LaErS3 (Pnma): theory against experiment

### Volume
| source | value | notes |
|---|---|---|
| r2SCAN meta-GGA | 23.64 Å³/atom | calculated |
| expt. | 23.38 Å³/atom | 193 K, diffraction |